Computed values

ordered Sc₀.₅Al₀.₂₅Ga₀.₂₅N in C2/m, (001) plane strained biaxially by +2.4% by DFT-PBEsol (remark: without LO-TO splitting) → ω_max(Γ) 650 cm-1
Co₂CuAl in I4/mmm by PET-OMat-S (machine-learned potential) (remark: without LO-TO splitting) → ω_max(Γ) 325 cm-1
IrPt3Si8 in Pm-3m by DFT (LDA) (remark: without LO-TO splitting) → ω_max(Γ) 429 cm-1
N₂SeS₂O₂ in C2/c, under 0.5 GPa pressure by r²SCAN+D3(BJ) (remark: without LO-TO splitting) → ω_max(Γ) 1212 cm-1
LiGeSb in P6₃mc by DFT-r2SCAN (remark: without LO-TO splitting) → ω_max(Γ) 296 cm-1
AuAgTe₄ in P2/c by DFT-r2SCAN (remark: without LO-TO splitting) → ω_max(Γ) 170 cm-1; vs expt.: highest zone-centre phonon = 158 cm⁻¹ (300 K, polarized Raman)
chalcopyrite silver gallium disulfide in I4̄2d, (001) plane strained biaxially by -3% by DFT-PBEsol (remark: without LO-TO splitting) → ω_max(Γ) 362 cm-1; vs expt.: unstrained AgGaS2 (I-42d): highest zone-centre phonon = 368.3 cm⁻¹ (E(TO) mode)
Sc₃AgAl₃Ge₂ in P6̄2m by PET-OMAD-S (machine-learned potential) (remark: without LO-TO splitting) → ω_max(Γ) 331 cm-1